First-principles data

crystal	symmetry	system	functional	remark	result	measured
orthorhombic PdAuSn4Sb4	C222, no. 21	-1.2% strain applied along the [010] axis	DFT-PBEsol	-	lattice constant a 6.460 Å; lattice constant b 11.65 Å; lattice constant c 6.537 Å; density 8.542 g/cm³; mean distance to the nearest neighbour 2.817 Å; shortest distance from Au to its first shell of neighbours 2.895 Å	-
In4N3Cl3	Cm	-0.5% biaxial strain in the (001) plane	DFT-PBEsol	-	lattice constant a 14.32 Å; lattice constant b 3.763 Å; lattice constant c 7.864 Å; density 4.917 g/cm³; mean distance to the nearest neighbour 2.211 Å; shortest distance from Cl to its first shell of neighbours 2.417 Å	-
anosovite-type Ta3N5	-	-3% isotropic strain within the (001) plane	DFT-PBEsol	-	lattice constant a 3.767 Å; lattice constant b 9.916 Å; lattice constant c 10.51 Å; density 10.37 g/cm³; mean distance to the nearest neighbour 1.960 Å; shortest distance from N to its first shell of neighbours 1.921 Å	Ta3N5 (Cmcm): a = 3.886, b = 10.212, c = 10.262 Å (diffraction, on the paper's own axes); unstrained Ta3N5 (Cmcm): density 9.85 g/cm³
trigonal VSn2S3Se3	P3m1, no. 156	-	PBE+D3(BJ)	-	lattice constant a 3.617 Å; lattice constant c 17.47 Å; density 5.213 g/cm³; mean distance to the nearest neighbour 2.572 Å; shortest distance from S to its first shell of neighbours 2.569 Å; longest distance from S to its first shell of neighbours 2.574 Å	-
MoNi2Sn	Fm-3m	-	DFT-PBEsol	-	lattice constant a 6.052 Å; density 9.948 g/cm³; mean distance to the nearest neighbour 2.621 Å; shortest distance from Ni to its first shell of neighbours 2.621 Å; longest distance from Ni to its first shell of neighbours 2.621 Å	-
monoclinic Sr13Co2Al12	C2/m, no. 12	-	DFT-PBE	-	lattice constant a 16.18 Å; lattice constant b 10.30 Å; lattice constant c 10.03 Å; β of the conventional cell 109.2 °	-
I-AuBr	I41/amd	+2% biaxial strain in the (110) plane	PBE+D3(BJ)	-	lattice constant a 6.986 Å; lattice constant c 9.254 Å; density 8.155 g/cm³; mean distance to the nearest neighbour 2.436 Å; shortest distance from Br to its first shell of neighbours 2.436 Å; longest distance from Br to its first shell of neighbours 2.436 Å	unstrained AuBr (I41/amd): a = 6.94, c = 9.252 Å (diffraction); unstrained AuBr (tetragonal): density 8.2 g/cm³ (298 K)
GeBiSbSe4	I-4m2	at 2 GPa	DFT-PBEsol	-	lattice constant a 5.656 Å; lattice constant c 11.03 Å; density 6.770 g/cm³; mean distance to the nearest neighbour 2.775 Å; shortest distance from Ge to its first shell of neighbours 2.710 Å; longest distance from Ge to its first shell of neighbours 2.832 Å	-
TbHoCoGe2	C2/m	-	DFT-PBE	-	lattice constant a 10.46 Å; lattice constant b 4.187 Å; lattice constant c 10.21 Å; β of the conventional cell 117.6 °	-
hexagonal ordered W0.5Mo0.5O2	P-6m2, no. 187	-0.5% strain applied along the [1-100] axis	PBE+D3(BJ)	-	lattice constant a 2.807 Å; lattice constant c 10.01 Å; density 8.329 g/cm³; mean distance to the nearest neighbour 2.034 Å; shortest distance from O to its first shell of neighbours 2.029 Å; longest distance from O to its first shell of neighbours 2.044 Å	-
rhombohedral Ti2VTa2C5	R-3m, no. 166	+0.75% isotropic strain within the (0001) plane	DFT (r2SCAN)	-	lattice constant a 3.106 Å; lattice constant c 37.39 Å; density 9.069 g/cm³; mean distance to the nearest neighbour 2.175 Å; shortest distance from C to its first shell of neighbours 2.135 Å; longest distance from C to its first shell of neighbours 2.216 Å	-
tetragonal AgCuCl2	P4/mmm, no. 123	-	DFT-PBE	-	lattice constant a 3.831 Å; lattice constant c 5.407 Å; density 5.071 g/cm³; mean distance to the nearest neighbour 2.704 Å	-
trigonal ordered WSe1.5Te0.5	P3m1, no. 156	at p = 8 GPa	rev-vdW-DF2	-	lattice constant a 3.276 Å; lattice constant c 12.51 Å; density 10.46 g/cm³; mean distance to the nearest neighbour 2.553 Å; shortest distance from Te to its first shell of neighbours 2.694 Å; longest distance from Te to its first shell of neighbours 2.694 Å	-
orthorhombic Mg5ZnO6	Cmmm, no. 65	at p = 2.5 GPa	DFT-PBEsol	-	lattice constant a 4.201 Å; lattice constant b 12.60 Å; lattice constant c 4.200 Å; density 4.225 g/cm³; mean distance to the nearest neighbour 2.091 Å; shortest distance from Zn to its first shell of neighbours 2.100 Å	-
triclinic ordered Ta0.5Nb0.5Sb	P1, no. 1	ordered Cm structure	DFT-PBEsol	-	lattice constant a 3.704 Å; lattice constant b 3.688 Å; lattice constant c 6.594 Å; density 10.38 g/cm³; mean distance to the nearest neighbour 2.772 Å	-
hexagonal Pt6GeSi2	P-6, no. 174	+2% strain applied along the [0001] axis	DFT (r2SCAN)	-	lattice constant a 6.489 Å; lattice constant c 3.689 Å; density 16.04 g/cm³; mean distance to the nearest neighbour 2.441 Å; shortest distance from Ge to its first shell of neighbours 2.407 Å; longest distance from Ge to its first shell of neighbours 2.407 Å	-
gamma-Nb4N3	-	-	DFT-PBEsol	-	lattice constant a 4.352 Å; lattice constant c 8.570 Å; density 8.462 g/cm³; mean distance to the nearest neighbour 2.152 Å; shortest distance from Nb to its first shell of neighbours 2.143 Å; longest distance from Nb to its first shell of neighbours 2.176 Å	a = 4.382, c = 8.632 Å (tetragonal ordered); NbN0.75 (alloy, γ, I4/mmm): density 8.32 g/cm³ (pycnometric)
orthorhombic SnSi2O6	C222, no. 21	-	DFT-PBEsol	-	lattice constant a 5.217 Å; lattice constant b 9.554 Å; lattice constant c 5.874 Å; density 3.073 g/cm³; mean distance to the nearest neighbour 1.654 Å; shortest distance from Sn to its first shell of neighbours 1.928 Å	-
Ta3B2Si	P-3m1	+2.4% uniaxial strain along [0001]	DFT (LDA)	-	lattice constant a 3.213 Å; lattice constant c 8.949 Å; density 12.29 g/cm³; mean distance to the nearest neighbour 2.304 Å; shortest distance from Ta to its first shell of neighbours 2.217 Å; longest distance from Ta to its first shell of neighbours 2.287 Å	-
orthorhombic V3Os3GeSi2	Ima2, no. 46	-	DFT-PBE	-	lattice constant a 7.168 Å; lattice constant b 11.10 Å; lattice constant c 6.390 Å	-
Ca3VAl5	P63/mmc	-	DFT-PBE	-	lattice constant a 4.678 Å; lattice constant c 21.53 Å	-
trigonal Mo2ReS6	P3m1, no. 156	at p = 1.5 GPa	PBE+D3(BJ)	-	lattice constant a 3.140 Å; lattice constant c 17.56 Å; density 6.319 g/cm³; mean distance to the nearest neighbour 2.393 Å; shortest distance from Re to its first shell of neighbours 2.384 Å; longest distance from Re to its first shell of neighbours 2.399 Å	-
tetragonal InTe	I4/mcm, no. 140	at p = 8 GPa	DFT-PBE	doubtful: the k-mesh, or the interpolation on it, may be too coarse	lattice constant a 7.744 Å; lattice constant c 7.053 Å; density 7.613 g/cm³; mean distance to the nearest neighbour 2.956 Å; shortest distance from Te to its first shell of neighbours 2.842 Å; longest distance from Te to its first shell of neighbours 2.842 Å	InTe (I4/mcm) at ambient pressure: a = 8.444, c = 7.136 Å, density 6.29 g/cm³ (298 K)
GeSSe	-	2D sheet	DFT-PBE	-	lattice constant a 3.535 Å; mean distance to the nearest neighbour 2.493 Å; height between the outermost atoms 2.913 Å	-
trigonal ordered MoS1.5Se0.5	P3m1, no. 156	-2% strain applied along the [0001] axis	PBE+D3(BJ)	-	lattice constant a 3.182 Å; lattice constant c 11.99 Å; density 5.797 g/cm³; mean distance to the nearest neighbour 2.419 Å; shortest distance from Mo to its first shell of neighbours 2.395 Å; longest distance from Mo to its first shell of neighbours 2.516 Å	-
monoclinic TiW	P2_1/m, no. 11	+1.5% isotropic strain within the (001) plane	DFT-PBEsol	-	lattice constant a 2.787 Å; lattice constant b 4.530 Å; lattice constant c 5.148 Å; density 12.07 g/cm³; mean distance to the nearest neighbour 2.678 Å; shortest distance from W to its first shell of neighbours 2.678 Å	-
LuScO3	R3m	+1.5% uniaxial strain along [0001]	DFT-PBEsol	-	lattice constant a 3.461 Å; lattice constant c 18.62 Å; density 6.909 g/cm³; mean distance to the nearest neighbour 2.077 Å; shortest distance from O to its first shell of neighbours 2.005 Å; longest distance from O to its first shell of neighbours 2.295 Å	-
cubic FeRu	Pm-3m, no. 221	-	DFT-PBEsol	-	lattice constant a 2.921 Å; density 10.45 g/cm³; mean distance to the nearest neighbour 2.530 Å; shortest distance from Ru to its first shell of neighbours 2.530 Å; longest distance from Ru to its first shell of neighbours 2.530 Å	-
trigonal Zn3S2Se	P3m1, no. 156	-3% isotropic strain within the (0001) plane	DFT-PBEsol	-	lattice constant a 3.733 Å; lattice constant c 19.28 Å; density 4.842 g/cm³; mean distance to the nearest neighbour 2.312 Å; shortest distance from S to its first shell of neighbours 2.296 Å; longest distance from S to its first shell of neighbours 2.311 Å	-
rhombohedral ordered PdSe0.75S1.25	R3, no. 146	-1.6% isotropic strain within the (0001) plane	DFT (r2SCAN)	-	lattice constant a 8.438 Å; lattice constant c 10.61 Å; density 6.269 g/cm³; mean distance to the nearest neighbour 2.273 Å; shortest distance from Se to its first shell of neighbours 2.204 Å; longest distance from Se to its first shell of neighbours 2.204 Å	-
monoclinic ordered CdS0.5Se0.5	Pm, no. 6	-1% strain applied along the [100] axis	DFT-PBEsol	-	lattice constant a 7.232 Å; lattice constant b 4.238 Å; lattice constant c 13.79 Å; density 5.281 g/cm³; mean distance to the nearest neighbour 2.551 Å; shortest distance from Cd to its first shell of neighbours 2.520 Å	-
trigonal NbMoN2	P-3m1, no. 164	-	DFT-PBEsol	-	lattice constant a 2.865 Å; lattice constant c 5.716 Å; density 8.862 g/cm³; mean distance to the nearest neighbour 2.176 Å; shortest distance from Nb to its first shell of neighbours 2.207 Å; longest distance from Nb to its first shell of neighbours 2.207 Å	-